Relaxed structures from a DFT study of Re on Te's site in TeO2 (P41212)

They can include metastable forms and reference structures, such as a clean host or a free molecule. Learned potentials proposed many of the starting structures, and made any amorphous part.

A periodic cell (O32ReTe15, charge -1, net moment 2 μB), relaxed in HSE06 with forces of up to 0.22 eV/Å left:
48
Lattice="-9.6885 0 0 0 -9.6885 0 -4.8443 -4.8443 7.7035" pbc="T T T"
Te -4.624 -4.729 0.009
O -1.435 -8.542 0.074
Re -9.591 -9.412 0.416
O -3.127 -1.183 0.414
O -8.076 -6.09 0.524
O -3.087 -6.015 0.547
O -8.08 -1.146 0.542
O -4.207 -8.398 1.346
O -8.996 -3.619 1.401
O -4.05 -3.567 1.387
O -8.728 -8.482 1.815
Te -2.554 -2.257 1.811
Te -7.43 -2.266 1.869
Te -2.627 -7.163 1.969
Te -7.364 -7.052 1.982
O -10.648 -10.265 2.15
O -6.012 -5.354 2.328
O -6.088 -10.363 2.397
O -10.915 -5.598 2.445
O -3.564 -11.3 3.227
O -8.512 -11.467 3.307
O -3.755 -6.553 3.334
O -8.376 -6.374 3.409
Te -9.755 -9.94 3.832
Te -4.983 -9.778 3.779
Te -9.905 -4.976 3.884
Te -5.051 -4.9 3.862
O -6.656 -3.643 4.179
O -11.436 -8.57 4.338
O -6.583 -8.525 4.354
O -11.696 -3.969 4.496
O -10.534 -11.134 4.988
O -5.411 -10.938 5.165
O -10.299 -6.199 5.248
O -5.642 -6.059 5.216
Te -12.199 -12.416 5.811
Te -7.002 -12.281 5.754
Te -11.924 -7.466 5.752
Te -7.118 -7.388 5.75
O -8.52 -4.095 6.199
O -13.253 -9.007 6.296
O -8.381 -9.041 6.307
O -13.608 -13.646 6.484
O -10.986 -12.876 7.184
O -10.828 -8.005 7.176
O -5.995 -7.925 7.161
Te -9.572 -14.347 7.624
Te -14.385 -9.538 7.683

A periodic cell (O32ReTe15, net moment 1 μB), relaxed in HSE06 with forces of up to 0.28 eV/Å left:
48
Lattice="-9.6885 0 0 0 -9.6885 0 -4.8443 -4.8443 7.7035" pbc="T T T"
O -3.203 -1.2 0.42
Re -9.486 -9.4 0.478
O -3.062 -5.976 0.518
O -7.97 -5.933 0.521
O -8.156 -1.115 0.546
O -4.152 -8.383 1.353
O -9.04 -3.556 1.401
O -4.082 -3.579 1.407
O -8.995 -8.244 1.745
Te -2.602 -2.262 1.811
Te -7.463 -2.293 1.907
Te -2.59 -7.092 1.954
Te -7.311 -6.888 1.992
O -10.602 -10.271 2.187
O -5.962 -5.401 2.331
O -6.14 -10.361 2.379
O -10.935 -5.538 2.469
O -3.588 -11.295 3.238
O -8.504 -11.459 3.339
O -3.709 -6.544 3.337
O -8.335 -6.257 3.412
Te -5.018 -9.776 3.761
Te -9.768 -9.885 3.867
Te -9.917 -4.911 3.912
Te -5.004 -4.895 3.89
O -6.613 -3.633 4.128
O -11.425 -8.569 4.313
O -6.599 -8.489 4.342
O -11.679 -3.916 4.555
O -10.503 -11.076 5.065
O -5.434 -10.923 5.163
O -10.284 -6.197 5.223
O -5.585 -6.056 5.218
Te -6.985 -12.3 5.724
Te -11.909 -7.439 5.724
Te -7.125 -7.364 5.747
Te -12.126 -12.314 5.844
O -8.526 -4.103 6.179
O -8.391 -8.986 6.288
O -13.285 -8.942 6.262
O -13.517 -13.614 6.599
O -10.929 -12.758 7.221
O -10.844 -7.995 7.164
O -6.01 -7.909 7.171
Te -9.564 -14.309 7.634
O -6.22 -13.77 7.679
Te -9.472 -9.551 7.685
Te -14.393 -9.481 7.661

A periodic cell (O32ReTe15, charge +3), relaxed in HSE06 with forces of up to 0.32 eV/Å left:
48
Lattice="-9.6885 0 0 0 -9.6885 0 -4.8443 -4.8443 7.7035" pbc="T T T"
Te -4.911 -4.745 0.142
Te -9.529 -4.597 0.105
Re -9.592 -9.323 0.316
O -3.284 -1.158 0.28
O -3.253 -5.867 0.512
O -7.883 -5.804 0.623
O -8.022 -0.949 0.798
O -0.848 -0.808 1.193
O -4.186 -8.354 1.341
O -4.199 -3.519 1.362
O -9.045 -8.198 1.51
O -9.087 -3.399 1.471
Te -2.635 -2.284 1.613
Te -2.64 -7.054 1.847
Te -7.25 -6.915 1.983
Te -7.384 -2.218 1.981
O -5.963 -10.429 2.352
O -10.906 -5.579 2.409
O -5.887 -5.468 2.415
O -3.362 -11.154 3.142
O -3.619 -6.592 3.372
O -8.311 -6.437 3.434
O -8.14 -11.547 3.78
Te -4.935 -9.899 3.812
Te -9.9 -5.009 3.889
Te -4.884 -5.041 3.979
Te -9.731 -9.669 4.403
O -6.685 -8.722 4.384
O -6.59 -3.995 4.469
O -11.595 -3.906 4.476
O -11.371 -8.673 4.596
O -5.424 -11.244 5.034
O -10.452 -11.174 5.214
O -5.435 -6.357 5.209
O -10.33 -6.268 5.213
Te -7.191 -12.274 5.507
Te -7.039 -7.383 5.641
Te -12.021 -12.289 5.721
Te -11.988 -7.37 5.876
O -8.877 -9.187 6.063
O -8.656 -3.976 6.154
O -13.349 -8.873 6.342
O -13.504 -4.479 6.516
O -11.082 -12.76 7.249
O -6.253 -8.106 7.186
O -6.076 -13.23 7.328
O -10.95 -7.895 7.34
Te -9.624 -14.306 7.642

A periodic cell (O32ReTe15, charge +3), relaxed in DD-RSH-CAM with forces of up to 0.28 eV/Å left:
48
Lattice="-9.6885 0 0 0 -9.6885 0 -4.8443 -4.8443 7.7035" pbc="T T T"
Te -9.47 -4.702 0.01
Te -4.623 -4.62 0.005
O -3.108 -5.944 0.539
O -3.187 -1.112 0.482
O -7.86 -5.935 0.594
O -8.714 -1.268 0.561
O -9.032 -8.403 1.207
O -4.144 -8.362 1.367
O -4.101 -3.526 1.408
O -9.005 -3.657 1.494
Te -2.62 -7.05 1.931
Te -2.637 -2.219 1.868
Te -7.22 -6.889 2.034
Te -7.601 -2.307 1.967
O -10.871 -10.217 2.302
O -6.255 -10.449 2.476
O -11.023 -5.545 2.501
O -6.036 -5.474 2.544
O -3.669 -11.368 3.296
O -8.516 -6.559 3.297
O -8.596 -11.463 3.381
O -3.74 -6.568 3.35
Te -9.875 -9.702 3.757
Te -5.1 -9.947 3.852
Te -9.869 -5.026 3.853
Te -4.86 -5.021 3.947
O -6.628 -3.739 4.298
O -11.414 -8.581 4.367
O -6.513 -8.495 4.418
O -11.374 -3.641 4.402
O -5.611 -11.094 5.234
O -10.285 -10.864 5.185
O -10.404 -6.167 5.21
O -5.346 -5.978 5.446
Te -7.162 -12.434 5.714
Te -11.707 -12.048 5.68
Te -11.9 -7.462 5.782
Te -7.064 -7.486 5.856
O -8.489 -4.169 6.213
O -13.201 -8.999 6.346
O -8.37 -8.935 6.306
O -13.202 -4.177 6.448
O -6.098 -13.519 7.095
O -10.76 -12.7 7.118
O -5.951 -8.042 7.231
O -10.788 -7.948 7.169
Re -14.27 -14.278 7.66
Te -9.532 -14.315 7.699

A periodic cell (O32ReTe15, charge +2, net moment 1 μB), relaxed in DD-RSH-CAM with forces of up to 0.19 eV/Å left:
48
Lattice="-9.6885 0 0 0 -9.6885 0 -4.8443 -4.8443 7.7035" pbc="T T T"
Re -9.491 -9.313 0.378
O -3.255 -1.085 0.484
O -3.118 -5.897 0.572
O -7.789 -5.728 0.582
O -8.216 -0.995 0.695
O -4.22 -8.302 1.319
O -9.044 -8.036 1.342
O -9.085 -3.457 1.393
O -4.152 -3.514 1.355
Te -2.722 -2.283 1.776
Te -2.631 -7.056 1.93
Te -7.159 -6.738 1.982
Te -7.543 -2.233 1.96
O -10.547 -10.105 2.053
O -6.163 -10.455 2.479
O -10.927 -5.609 2.454
O -5.921 -5.352 2.474
O -3.595 -11.367 3.274
O -8.34 -6.359 3.34
O -8.543 -11.449 3.436
O -3.696 -6.548 3.352
Te -9.797 -9.804 3.774
Te -5.088 -9.925 3.902
Te -9.874 -5.009 3.852
Te -4.907 -5.024 4.04
O -11.396 -8.611 4.29
O -6.617 -8.642 4.388
O -11.553 -3.872 4.442
O -6.566 -3.846 4.463
O -10.541 -11.022 4.98
O -5.522 -6.261 5.237
O -10.298 -6.238 5.165
O -5.519 -11.114 5.254
Te -11.932 -12.232 5.649
Te -11.878 -7.468 5.696
Te -7.114 -7.497 5.751
Te -7.086 -12.5 5.881
O -8.559 -4.144 6.22
O -8.433 -9.043 6.267
O -13.266 -8.917 6.281
O -13.554 -4.228 6.533
O -10.882 -12.728 7.08
O -10.806 -7.999 7.107
O -6.048 -8.03 7.177
O -6.226 -13.423 7.333
Te -9.617 -14.293 7.693
Te -14.329 -9.454 7.694
Te -9.516 -9.523 7.673

A periodic cell (O32ReTe15, charge +1, net moment 2 μB), relaxed in DD-RSH-CAM with forces of up to 0.23 eV/Å left:
48
Lattice="-9.6885 0 0 0 -9.6885 0 -4.8443 -4.8443 7.7035" pbc="T T T"
Re -9.455 -9.324 0.304
O -3.173 -1.07 0.45
O -3.112 -5.935 0.561
O -7.898 -5.825 0.6
O -8.175 -1.028 0.607
O -4.191 -8.332 1.342
O -4.078 -3.49 1.339
O -9.064 -3.472 1.376
O -9.041 -8.213 1.559
Te -2.621 -2.209 1.787
Te -2.616 -7.075 1.933
Te -7.525 -2.225 1.911
Te -7.269 -6.834 2.006
O -10.67 -10.175 2.123
O -6.144 -10.425 2.448
O -10.945 -5.59 2.469
O -5.99 -5.416 2.473
O -3.596 -11.315 3.23
O -3.709 -6.555 3.333
O -8.526 -11.432 3.367
O -8.39 -6.365 3.385
Te -9.853 -9.844 3.791
Te -5.053 -9.91 3.859
Te -9.919 -4.982 3.882
Te -4.938 -5.021 3.985
O -11.438 -8.587 4.325
O -6.596 -8.613 4.396
O -6.578 -3.823 4.435
O -11.591 -3.883 4.455
O -10.544 -11.07 4.983
O -5.486 -11.102 5.206
O -10.332 -6.205 5.205
O -5.51 -6.217 5.253
Te -12.035 -12.323 5.743
Te -11.908 -7.463 5.724
Te -7.075 -12.437 5.832
Te -7.111 -7.472 5.753
O -8.529 -4.103 6.242
O -8.42 -9.016 6.278
O -13.275 -8.94 6.299
O -13.389 -4.104 6.447
O -10.883 -12.772 7.127
O -10.827 -7.991 7.133
O -6.124 -13.274 7.239
O -6.044 -8.007 7.178
Te -9.587 -14.301 7.692
Te -14.357 -9.467 7.696
Te -9.491 -9.491 7.692

A periodic cell (O32ReTe15, net moment 3 μB), relaxed in DD-RSH-CAM with forces of up to 0.19 eV/Å left:
48
Lattice="-9.6885 0 0 0 -9.6885 0 -4.8443 -4.8443 7.7035" pbc="T T T"
Te -9.504 -4.648 0.021
Te -4.655 -4.638 0.019
Re -9.481 -9.384 0.204
O -3.131 -1.069 0.455
O -7.966 -5.907 0.583
O -3.131 -5.927 0.584
O -8.082 -1.062 0.593
O -4.182 -8.343 1.354
O -9.01 -3.508 1.394
O -4.091 -3.466 1.351
O -8.992 -8.26 1.582
Te -2.577 -2.191 1.807
Te -2.618 -7.075 1.944
Te -7.477 -2.209 1.905
Te -7.429 -7.017 1.974
O -10.716 -10.218 2.12
O -6.108 -10.397 2.477
O -10.941 -5.575 2.467
O -6.07 -5.477 2.506
O -3.572 -11.285 3.237
O -8.527 -11.402 3.336
O -3.706 -6.563 3.345
O -8.457 -6.444 3.394
Te -9.843 -9.855 3.757
Te -5.017 -9.872 3.876
Te -9.9 -4.999 3.882
Te -5.003 -5.02 3.942
O -11.448 -8.566 4.337
O -6.571 -8.598 4.432
O -11.563 -3.858 4.417
O -6.576 -3.777 4.474
O -10.53 -11.056 4.969
O -5.46 -11.066 5.217
O -10.354 -6.176 5.234
O -5.52 -6.161 5.31
Te -12.055 -12.358 5.741
Te -11.928 -7.455 5.736
Te -7.097 -7.449 5.779
Te -7.064 -12.346 5.853
O -13.277 -8.955 6.319
O -8.418 -8.998 6.312
O -8.485 -4.085 6.283
O -13.375 -4.1 6.371
O -10.889 -12.806 7.117
O -10.846 -7.986 7.145
O -6.034 -7.966 7.206
O -6.081 -12.959 7.3
Te -9.569 -14.302 7.692

A periodic cell (O32ReTe15, charge -1), relaxed in DD-RSH-CAM with forces of up to 0.15 eV/Å left:
48
Lattice="-9.6885 0 0 0 -9.6885 0 -4.8443 -4.8443 7.7035" pbc="T T T"
Te -4.579 -4.667 0.035
O -1.214 -8.731 0.154
Re -9.413 -9.43 0.423
O -3.111 -1.115 0.441
O -8.173 -6.151 0.567
O -3.07 -5.948 0.569
O -8.125 -1.192 0.571
O -4.176 -8.348 1.296
O -8.973 -3.654 1.356
O -4.046 -3.509 1.385
Te -2.537 -2.152 1.836
O -8.803 -8.515 1.937
Te -7.469 -2.344 1.9
Te -2.644 -7.085 1.978
Te -7.432 -7.042 2.018
O -10.696 -10.286 2.248
O -6.069 -5.371 2.317
O -6.184 -10.403 2.432
O -10.936 -5.609 2.48
O -8.621 -11.534 3.22
O -3.608 -11.238 3.201
O -3.773 -6.496 3.3
O -8.399 -6.343 3.428
Te -5.053 -9.783 3.747
Te -5.13 -4.86 3.825
Te -9.786 -9.996 3.874
Te -9.942 -4.973 3.902
O -6.685 -3.571 4.084
O -11.383 -8.59 4.359
O -6.602 -8.51 4.358
O -11.673 -3.962 4.486
O -10.605 -11.189 4.991
O -5.447 -10.915 5.139
O -5.715 -6.019 5.132
O -10.343 -6.198 5.232
Te -7.036 -12.223 5.683
Te -12.152 -12.437 5.808
Te -11.889 -7.497 5.751
Te -7.1 -7.391 5.755
O -8.526 -4.101 6.182
O -13.172 -9.055 6.326
O -8.319 -8.982 6.369
O -13.418 -4.146 6.504
O -5.891 -7.917 7.071
O -10.939 -12.858 7.152
O -10.788 -7.99 7.151
Te -9.541 -14.309 7.614
Te -14.377 -9.536 7.636

A periodic cell (O32ReTe15, charge -2, net moment 1 μB), relaxed in DD-RSH-CAM with forces of up to 0.12 eV/Å left:
48
Lattice="-9.6885 0 0 0 -9.6885 0 -4.8443 -4.8443 7.7035" pbc="T T T"
Te -4.668 -4.651 0.077
O -1.138 -8.508 0.321
O -3.038 -1.077 0.417
Re -9.467 -9.528 0.492
O -7.935 -6.049 0.572
O -3.126 -5.894 0.64
O -8.946 -3.538 1.326
O -4.016 -3.424 1.333
O -4.076 -8.351 1.406
O -8.514 -8.498 1.8
Te -2.536 -2.177 1.79
Te -7.424 -2.026 1.755
Te -7.289 -7.012 2.027
Te -2.569 -7.019 2.023
O -10.551 -10.241 2.22
O -6.027 -10.23 2.345
O -5.944 -5.271 2.381
O -10.883 -5.482 2.514
O -3.535 -11.175 3.16
O -8.46 -11.438 3.323
O -3.653 -6.471 3.384
O -8.365 -6.343 3.383
Te -4.981 -9.739 3.776
Te -9.643 -9.984 3.865
Te -9.843 -4.941 3.943
Te -5.126 -4.887 3.973
O -6.693 -8.691 4.372
O -11.409 -8.519 4.354
O -6.654 -3.757 4.392
O -11.571 -3.952 4.632
O -10.521 -11.117 4.979
O -5.708 -6.31 5
O -5.36 -11.004 5.051
O -10.251 -6.191 5.242
Te -7.15 -7.519 5.735
Te -11.894 -7.447 5.738
Te -6.973 -12.156 5.785
Te -12.082 -12.405 5.917
O -13.227 -8.964 6.295
O -8.521 -9.045 6.301
O -8.448 -3.995 6.299
O -13.332 -13.668 6.696
O -6.135 -8.286 7.075
O -10.83 -7.975 7.17
O -10.828 -12.75 7.253
O -4.801 -6.205 7.506
Te -9.468 -14.254 7.693
Te -14.296 -9.529 7.702

A periodic cell (O32ReTe15, charge -1, net moment 2 μB), relaxed in DD-RSH-CAM with forces of up to 0.16 eV/Å left:
48
Lattice="-9.6885 0 0 0 -9.6885 0 -4.8443 -4.8443 7.7035" pbc="T T T"
O -1.43 -8.461 0.034
Te -4.596 -4.705 0.011
Re -9.59 -9.409 0.414
O -3.123 -1.15 0.438
O -8.089 -6.057 0.55
O -3.093 -5.983 0.58
O -8.074 -1.122 0.565
O -4.194 -8.368 1.313
O -8.977 -3.586 1.38
O -4.042 -3.538 1.361
O -8.792 -8.42 1.79
Te -2.58 -2.23 1.813
Te -7.446 -2.237 1.88
Te -2.64 -7.144 1.961
Te -7.416 -7.032 1.984
O -10.669 -10.251 2.142
O -6.118 -10.364 2.42
O -6.043 -5.372 2.358
O -10.934 -5.613 2.466
O -3.599 -11.286 3.197
O -8.527 -11.444 3.289
O -3.775 -6.542 3.305
O -8.407 -6.365 3.395
Te -9.791 -9.955 3.814
Te -5.011 -9.798 3.784
Te -9.933 -4.998 3.886
Te -5.063 -4.947 3.86
O -6.647 -3.696 4.246
O -11.419 -8.59 4.359
O -6.578 -8.552 4.376
O -11.684 -4.005 4.517
O -10.573 -11.166 4.91
O -5.427 -10.956 5.142
O -10.312 -6.218 5.229
O -5.641 -6.1 5.194
Te -12.189 -12.464 5.812
Te -6.962 -12.355 5.804
Te -11.888 -7.488 5.755
Te -7.097 -7.421 5.752
O -8.487 -4.1 6.226
O -13.216 -8.997 6.33
O -8.336 -9.038 6.341
O -13.561 -13.677 6.497
O -10.95 -12.892 7.146
O -10.781 -8.018 7.145
O -5.96 -7.918 7.135
Te -9.552 -14.325 7.63
Te -14.356 -9.506 7.686

A periodic cell (O32ReTe15, net moment 1 μB), relaxed in DD-RSH-CAM with forces of up to 0.11 eV/Å left:
48
Lattice="-9.6885 0 0 0 -9.6885 0 -4.8443 -4.8443 7.7035" pbc="T T T"
O -3.247 -1.168 0.437
Re -9.455 -9.397 0.509
O -7.939 -5.872 0.545
O -3.105 -5.937 0.551
O -8.149 -1.131 0.55
O -4.136 -8.36 1.337
O -9.02 -3.531 1.38
O -4.093 -3.548 1.385
O -9.001 -8.143 1.686
Te -2.677 -2.238 1.802
Te -2.608 -7.066 1.938
Te -7.486 -2.271 1.9
Te -7.349 -6.859 1.997
O -10.565 -10.202 2.158
O -6.186 -10.357 2.395
O -5.999 -5.385 2.394
O -10.972 -5.539 2.49
O -3.66 -11.284 3.207
O -8.512 -11.459 3.325
O -3.719 -6.549 3.308
O -8.373 -6.24 3.391
Te -9.772 -9.877 3.841
Te -5.079 -9.806 3.776
Te -5.005 -4.961 3.916
Te -9.95 -4.918 3.906
O -11.385 -8.553 4.314
O -6.578 -3.726 4.303
O -6.626 -8.55 4.377
O -11.654 -3.938 4.575
O -10.539 -11.077 4.96
O -5.503 -10.97 5.138
O -10.295 -6.194 5.205
O -5.558 -6.173 5.179
Te -11.874 -7.445 5.713
Te -7.008 -12.345 5.787
Te -7.097 -7.406 5.758
Te -12.129 -12.371 5.864
O -8.503 -4.069 6.221
O -8.365 -8.988 6.334
O -13.245 -8.928 6.286
O -13.391 -13.635 6.618
O -10.801 -7.992 7.125
O -10.852 -12.715 7.178
O -5.984 -7.939 7.152
Te -9.573 -14.26 7.642
O -6.163 -13.852 7.553
Te -14.348 -9.461 7.661
Te -9.479 -9.524 7.69

A periodic cell (O32ReTe15, charge +3), relaxed in DD-RSH-CAM with forces of up to 0.16 eV/Å left:
48
Lattice="-9.6885 0 0 0 -9.6885 0 -4.8443 -4.8443 7.7035" pbc="T T T"
Te -4.934 -4.713 0.133
Te -9.485 -4.563 0.13
Re -9.602 -9.299 0.325
O -3.295 -1.109 0.304
O -3.291 -5.809 0.532
O -7.876 -5.762 0.648
O -8.031 -0.919 0.913
O -0.839 -0.773 1.182
O -4.18 -8.312 1.288
O -4.201 -3.481 1.312
O -9.031 -8.15 1.467
O -9.052 -3.393 1.49
Te -2.684 -2.261 1.602
Te -2.672 -7.009 1.821
Te -7.273 -6.891 1.98
Te -7.363 -2.199 2.01
O -5.975 -10.427 2.393
O -10.93 -5.589 2.426
O -5.93 -5.461 2.453
O -3.42 -11.188 3.125
O -3.655 -6.566 3.32
O -8.338 -6.448 3.413
O -8.082 -11.605 3.812
Te -4.944 -9.925 3.829
Te -9.911 -5.046 3.879
Te -4.908 -5.057 3.971
Te -9.775 -9.671 4.417
O -6.641 -8.768 4.437
O -11.582 -3.975 4.518
O -6.563 -4.029 4.531
O -11.377 -8.692 4.629
O -5.435 -11.274 5.01
O -10.523 -11.21 5.074
O -5.432 -6.396 5.163
O -10.332 -6.316 5.168
Te -7.181 -12.281 5.49
Te -6.982 -7.414 5.646
Te -12.006 -12.326 5.694
Te -11.958 -7.365 5.88
O -8.938 -9.26 6.069
O -8.654 -3.966 6.146
O -13.292 -8.829 6.405
O -13.51 -4.564 6.568
O -11.045 -12.735 7.198
O -6.192 -8.082 7.178
O -6.048 -13.232 7.322
O -10.897 -7.878 7.301
Te -9.612 -14.265 7.621

A periodic cell (O32ReTe15, charge -3), relaxed in HSE06 with forces of up to 0.22 eV/Å left:
48
Lattice="-9.6885 0 0 0 -9.6885 0 -4.8443 -4.8443 7.7035" pbc="T T T"
Te -4.643 -4.662 0.11
O -3.07 -1.023 0.414
Re -9.458 -9.486 0.567
O -0.652 -7.961 0.617
O -7.91 -6.091 0.584
O -3.073 -5.948 0.588
O -9.045 -3.581 1.311
O -3.906 -3.418 1.308
O -4.146 -8.386 1.399
Te -7.596 -2.026 1.705
Te -2.433 -2.092 1.78
O -8.164 -8.665 1.851
Te -2.523 -7.044 2.037
Te -7.202 -7.06 2.054
O -10.711 -10.062 2.26
O -5.79 -5.142 2.259
O -5.999 -10.377 2.356
O -10.838 -5.534 2.464
O -3.48 -11.232 3.213
O -8.631 -11.456 3.304
O -8.368 -6.413 3.402
O -3.603 -6.388 3.408
Te -4.973 -9.824 3.794
Te -9.696 -9.902 3.911
Te -9.815 -4.942 3.933
Te -5.071 -4.834 3.933
O -6.709 -8.719 4.344
O -6.732 -3.78 4.251
O -11.442 -8.473 4.358
O -11.535 -3.883 4.532
O -5.691 -6.319 4.891
O -5.35 -11.077 5.116
O -10.549 -11 5.083
O -10.288 -6.174 5.262
Te -7.136 -7.526 5.726
Te -7.032 -12.302 5.78
Te -11.952 -7.42 5.776
Te -12.149 -12.451 5.922
O -8.571 -4.104 6.226
O -13.232 -9.025 6.283
O -8.56 -9 6.26
O -13.269 -13.826 6.592
O -6.131 -8.38 7.042
O -10.885 -7.928 7.233
O -10.843 -12.729 7.279
O -5.161 -6.079 7.531
Te -9.578 -14.305 7.702
Te -14.32 -9.644 7.684

A periodic cell (O32ReTe15, charge -3), relaxed in DD-RSH-CAM with forces of up to 0.27 eV/Å left:
48
Lattice="-9.6885 0 0 0 -9.6885 0 -4.8443 -4.8443 7.7035" pbc="T T T"
Te -4.732 -9.425 0.004
Te -4.601 -4.647 0.114
O -3.109 -0.984 0.449
Re -9.486 -9.445 0.56
O -0.663 -7.94 0.637
O -7.907 -6.064 0.607
O -3.06 -5.913 0.622
O -9.032 -3.575 1.288
O -3.879 -3.406 1.291
O -4.156 -8.335 1.37
Te -7.587 -2.047 1.715
O -8.161 -8.645 1.811
Te -2.458 -2.047 1.78
Te -7.229 -7.053 2.046
Te -2.547 -7.017 2.042
O -10.745 -10.057 2.262
O -5.785 -5.151 2.288
O -6.025 -10.381 2.375
O -10.86 -5.554 2.503
O -3.513 -11.213 3.189
O -8.668 -11.44 3.252
O -8.383 -6.404 3.374
O -3.62 -6.38 3.392
Te -5.004 -9.843 3.793
Te -9.731 -9.914 3.881
Te -9.832 -4.98 3.943
Te -5.078 -4.865 3.946
O -6.724 -3.822 4.282
O -6.701 -8.734 4.358
O -11.416 -8.5 4.386
O -11.522 -3.926 4.578
O -5.706 -6.345 4.878
O -10.563 -11.03 5.027
O -5.382 -11.092 5.089
O -10.287 -6.21 5.245
Te -7.11 -7.553 5.724
Te -7.034 -12.326 5.765
Te -11.91 -7.456 5.792
Te -12.14 -12.472 5.914
O -8.573 -4.102 6.242
O -13.182 -9.028 6.317
O -8.502 -9.012 6.295
O -13.261 -13.803 6.629
O -6.054 -8.361 6.998
O -10.839 -12.725 7.238
O -10.834 -7.956 7.212
O -5.181 -6.036 7.549
Te -14.289 -9.633 7.681
